monoclinic Pb$_3$Se$_2$Te (#15), ε$_{biax}$ = -2.4% in the (100) plane by DFT (PBE) -> atomic volume 31 Å³ per atom
orthorhombic K$_2$Sr$_8$Si$_3$S$_5$ (#42), under 1.5 GPa by r2SCAN meta-GGA -> atomic volume 29 Å³ per atom
NaAuTe (P63/mmc) by DFT (PBE) -> atomic volume 28 Å³ per atom [experiment: volume 25.54 Å³/atom (diffraction)]
Hf2TiSe6 (R-3), +1.2% uniaxial strain along [11-20] by PBE+D3(BJ) -> atomic volume 23 Å³ per atom
cubic lithium bismuthide, ε_[111] = -0.75%, uniaxial by DFT (PBEsol) -> atomic volume 18 Å³ per atom
tetragonal MgMnSe$_2$ (#115) by DFT (PBE) -> atomic volume 26 Å³ per atom
InGaAsSb (Pmm2), +0.75% biaxial strain in the (010) plane by r2SCAN meta-GGA -> atomic volume 29 Å³ per atom
monoclinic Fe$_4$CoPt$_2$Ni (#8), ε$_{biax}$ = -1.5% in the (001) plane by DFT (PBEsol) -> atomic volume 12 Å³ per atom
TiLuAl2O6 (P4/mmm) by DFT (PBE) -> atomic volume 10 Å³ per atom
Ge3Si5 (Pmm2), +3% biaxial strain in the (001) plane by PET-OMat-S (machine-learned potential) -> atomic volume 22 Å³ per atom
orthorhombic HfZr$_4$CN$_4$ (#44) by PET-MAD-S 1.6 (machine-learned potential) -> atomic volume 12 Å³ per atom
galena (PbS) (Fm-3m) by TPSS -> atomic volume 27 Å³ per atom [experiment: volume 25.98 Å³/atom (200 K, diffraction)]
trigonal Ca$_2$Mg$_4$AsBi$_3$ (#156) by PET-OMAD-S (machine-learned potential) -> atomic volume 28 Å³ per atom
orthorhombic chromium diantimonide (#43) by PET-OMat-S (machine-learned potential) -> atomic volume 24 Å³ per atom [experiment: CrSb2 (Pnnm): volume 22.59 Å³/atom (diffraction)]
C15 ScAl$_2$, ε_[111] = +1.5%, uniaxial by DFT (PBE) -> atomic volume 18 Å³ per atom
tetragonal Cu$_{15}$Al$_4$ (#123), ε$_{biax}$ = -1% in the (001) plane by r2SCAN meta-GGA -> atomic volume 12 Å³ per atom
cubic germanium (#206) by DFT (PBEsol) -> atomic volume 21 Å³ per atom [experiment: Ge (Fd-3m): volume 22.64 Å³/atom (298 K, diffraction)]
rhombohedral ScGaAl$_2$O$_6$ (#146), ε$_{biax}$ = +1.5% in the (0001) plane by DFT (PBEsol) -> atomic volume 10 Å³ per atom
TiPtSi2 (P4/mmm) by MACE-MPA-0 (machine-learned potential) -> atomic volume 14 Å³ per atom
orthorhombic AuSn$_8$Sb (#21) by DFT (PBEsol) -> atomic volume 27 Å³ per atom
monoclinic TiMo$_2$SnSe$_8$ (#12), ε_[001] = -1%, uniaxial by DFT (PBEsol) -> atomic volume 22 Å³ per atom
tetragonal ordered Ba0.5Sr0.5HfO3 (P4/mmm), P = 5 GPa by PET-OMat-S (machine-learned potential) -> atomic volume 14 Å³ per atom
hexagonal LiPbSi (#194) by r2SCAN meta-GGA -> atomic volume 21 Å³ per atom
tetragonal HfVO$_4$ (#115) by DFT (PBE) -> atomic volume 10 Å³ per atom
Mg2Sb3AsO12 (Cmm2) by r2SCAN meta-GGA -> atomic volume 11 Å³ per atom
trigonal CdGe$_2$Cl$_6$ (#164) by rVV10 -> atomic volume 26 Å³ per atom
hexagonal Ag$_2$InSn (#187), ε_[0001] = -1.5%, uniaxial by DFT (PBE) -> atomic volume 22 Å³ per atom
hexagonal Mg$_2$ZnO$_3$ (#186) by rigid-ion Morse (force field) -> atomic volume 12 Å³ per atom
rhombohedral Ti$_2$VTa$_2$C$_5$ (#166), ε$_{biax}$ = -0.75% in the (0001) plane by PET-MAD-S 1.6 (machine-learned potential) -> atomic volume 10 Å³ per atom
Sb2SeTe2 (R3m) by PBE+D3(BJ) -> atomic volume 30 Å³ per atom [experiment: Sb2SeTe2 (R-3m): volume 30.32 Å³/atom (302 K, diffraction)]
trigonal Cd$_4$HgS$_5$ (#156), ε_[0001] = -1.6%, uniaxial by DFT (PBEsol) -> atomic volume 25 Å³ per atom
CuPt-ordered Ga$_2$PAs by GFN1-xTB (tight binding) -> atomic volume 23 Å³ per atom